Computed values

DFT-PBE run on LaGdCuO4 (I4mm), -0.75% biaxial strain in the (001) plane finished: largest on-site spin moment = 6.766 μB, elastic strain energy = 1.881 meV per atom, average in-plane stress (σ_xx + σ_yy)/2 (tensile > 0) = -2.662 GPa
DFT-r2SCAN run on Sr2Sn2VO6 (Cmce, orthorhombic) finished: largest on-site spin moment = 0.860 μB
DFT-r2SCAN run on RbTlNiO2 (Cccm) finished: largest on-site spin moment = 1.650 μB
DFT-r2SCAN run on Tl2MnF4 (P4_122, tetragonal) finished: largest on-site spin moment = 4.610 μB
DFT-PBEsol run on VO2 (vanadium(IV) oxide) (I4_1/amd, tetragonal) (remark: doubtful) finished: largest on-site spin moment = 1.048 μB
DFT-PBE run on cubic perovskite SrVO3 (remark: doubtful) finished: largest on-site spin moment = 0.254 μB
DFT-HSE06 run on KCoF3 (potassium trifluorocobaltate(II)) (P4/mmm, tetragonal) finished: largest on-site spin moment = 2.775 μB; vs expt.: ordered moment = 3.33 μB (powder, for Co, neutron diffraction)
DFT-PBEsol run on LiMn4O8 (R-3m, rhombohedral), -1% axial strain in the [0001] direction finished: largest on-site spin moment = 2.314 μB, elastic strain energy = 0.111 meV per atom, uniaxial stress (+ tensile, − compressive) = -0.369 GPa
DFT-PBE run on Mo4MnAs (P4/mcc, tetragonal) finished: largest on-site spin moment = 0.000 μB
WC run on TiVO3 (R-3, rhombohedral), biaxially strained by +2% in the (11-20) plane, cell otherwise fixed finished: largest on-site spin moment = 1.906 μB
DFT-r2SCAN run on PtMnFeO4 (Imma, orthorhombic) finished: largest on-site spin moment = 4.430 μB
DFT-r2SCAN run on AgCoGaF6 (P321, trigonal) finished: largest on-site spin moment = 2.780 μB
DFT-r2SCAN run on Cu6CrMn2F18 (P-3m1, trigonal) finished: largest on-site spin moment = 4.480 μB
DFT-PBE run on GdAuIn (P-62m, hexagonal), +3% [11-20]/[0001] shear strain finished: largest on-site spin moment = 6.788 μB, elastic strain energy = 3.395 meV per atom, shear stress σ_s = 1.513 GPa
DFT-r2SCAN run on NaMnZr2F11 (C2/m, monoclinic) finished: largest on-site spin moment = 4.640 μB
HSEsol run on cubic LaCoO3 (Pm-3m) (remark: doubtful) finished: largest on-site spin moment = 0.007 μB
PBE+U run on Cr4Cu3O8 (P-1, triclinic) finished: largest on-site spin moment = 3.600 μB
SCAN run on LaBi2FeO6 (R3, rhombohedral) finished: largest on-site spin moment = 4.086 μB
PBE+U run on FeOF (P42/m) finished: largest on-site spin moment = 4.280 μB; vs expt.: FeOF (P42/mnm): ordered moment = 4.8 μB (for Fe, 4.2 K)
DFT-HSE06 run on H12CuSnN2O6 (P-1) finished: largest on-site spin moment = 0.708 μB
DFT-r2SCAN run on ScNiBi (F-43m, cubic), at the lattice parameters of ScNiSb finished: largest on-site spin moment = 0.000 μB, isotropic Poisson ratio (VRH) = 0.268, polycrystalline longitudinal elastic wave velocity v_l = 4.980 km s⁻¹, v_t (polycrystal) = 2.805 km s⁻¹, elastic Debye temperature θ_D = 350.1 K
DFT-PBEsol run on SrNdV2O5 (P4/mmm, tetragonal) finished: largest on-site spin moment = 2.970 μB
DFT-PBE run on Cr2I2ClBr3, sheet finished: largest on-site spin moment = 2.794 μB
DFT-r2SCAN run on Cu2CoZr2F14 (C2/m, monoclinic) finished: largest on-site spin moment = 2.820 μB
PBE+U run on MnTi3O7 (P2_1/m, monoclinic) finished: largest on-site spin moment = 4.630 μB
DFT-r2SCAN run on V7NiO12F4 (Cm, monoclinic) finished: largest on-site spin moment = 1.800 μB
PBE+U run on Cs4VO4 (C2/c, monoclinic) finished: largest on-site spin moment = 0.950 μB
PBE+U run on Ba3TiMn2O9 (Cmm2, orthorhombic) finished: largest on-site spin moment = 3.300 μB
DFT-PBE run on Rb2NiBi2 (Cmcm, orthorhombic) finished: largest on-site spin moment = 0.080 μB
DFT-PBEsol run on LiFePO4 (lithium iron(II) phosphate) (Pnma, orthorhombic), (001) plane strained biaxially by -0.5% finished: largest on-site spin moment = 3.581 μB, elastic strain energy = 0.456 meV per atom, average in-plane stress (σ_xx + σ_yy)/2 (tensile > 0) = -1.044 GPa; vs expt.: unstrained LiFePO4 (olivine, Pnma): ordered moment = 3.8 μB (for Fe, neutron diffraction)
PBE+U run on NaMnO2 (P-1), +1% uniaxial strain along [001], other dimensions held finished: largest on-site spin moment = 3.857 μB; vs expt.: unstrained NaMnO2 (P-1): ordered moment = 2.92 μB (for Mn, neutron powder diffraction)
DFT (LDA) run on CdNiO2 (Pmmm, orthorhombic) finished: largest on-site spin moment = 1.320 μB